First-principles data

* W2Ta [P-3m1], (10-10) surface, 3.9 Å film: PBEsol work function 4.42 eV
* (11$\bar{2}$0)-oriented HgZnS$_2$ surface [P3m1], 4.0 Å thick: PBE mean distance to the nearest neighbour 2.326 Å, distance between the film's outermost nuclei 2.567 Å, shortest distance between two atoms 2.273 Å
* (110)-oriented CsCl-type FeAl surface, 4.1 Å thick: PBEsol work function 4.29 eV
* Ir2Pd [I4/mmm]: PET-OMAD-S (machine-learned potential) formation energy 0.06 eV per atom
* SnGe$_{10}$Si [Pm]: LDA lattice constant a 6.962 Å, lattice constant b 4.018 Å, lattice constant c 9.837 Å
* (110)-oriented CsCl surface [Pm$\bar{3}$m], 16.8 Å thick: HSE06@PBE calculated band gap 5.74 eV; vs observed: bulk CsCl (CsCl type, Pm-3m): band gap 8.3 eV (mostly low-temperature values)
* (100)-oriented ZrTiCoSi$_2$ surface [I$\bar{4}$m2], 5.6 Å thick: PBEsol mean distance to the nearest neighbour 2.435 Å, distance between the film's outermost nuclei 4.463 Å, shortest distance between two atoms 2.255 Å
* β-Ge$_3$N$_4$, C replacing N (CN) (site 2 of 2), 1/16 substitution: PBE+D3(BJ) calculated gap between filled and empty levels 0.805 eV
* YAgSe2 [P3m1]: LDA bulk modulus 70 GPa
* Ge$_9$SnSi$_2$ [Cm]: PET-OMat-S (machine-learned potential) volume 24.1 Å³ per atom
* (010)-oriented Nb$_3$AsP$_2$ surface [Imm2], 10.1 Å thick: PBE work function 4.62 eV
* Rb$_2$S, thin (111)-oriented layer, roughly 9 Å in thickness, outermost Rb sites occupied by Na: WC ionization energy 3.74 eV
* CoFe [Pm$\bar{3}$m]: EAM (force field) volume 11.4 Å³ per atom; vs observed: volume 11.66 Å³/atom (diffraction)
* (10$\bar{1}$0)-oriented hexagonal InGaO$_3$ surface [P6$_3$/mmc], 8.6 Å thick: PET-OMat-S (machine-learned potential) surface energy 0.85 J/m²
* AgCd2AlTe4 [Pmm2], neutral Te vacancy (next to 2 Al and 2 Cd), 32-atom cell: PBE (remark: doubtful: the average over energy may be far from the value at the Fermi level itself, and can even change the other way) density of states within about 0.4 eV of the Fermi level 0.061 states/eV per atom
* (010)-oriented Sc$_3$AlN$_4$ surface [C2/m], 4.7 Å thick: r2SCAN ionization energy 3.67 eV